DFT results

1. D022 VNi3 in I4/mmm: AM05 lattice constant a 3.477 Å, lattice constant c 7.103 Å; vs lab value: a = 3.54, c = 7.22 Å (D0_22)
2. RDP in I-42d, No. 122: PBE0 lattice constant a 7.630 Å, lattice constant c 7.327 Å; vs lab value: a = 7.608, c = 7.296 Å (298 K)
3. MnP-type iridium monosilicide: LAK lattice constant a 5.601 Å, lattice constant b 3.201 Å, lattice constant c 6.370 Å; vs lab value: a = 5.546 Å (powder, on the paper's own axes)
4. CdI2-type titanium dichloride in P-3m1, No. 164: PBE+D3 lattice constant a 3.258 Å, lattice constant c 6.253 Å; vs lab value: a = 3.561, c = 5.875 Å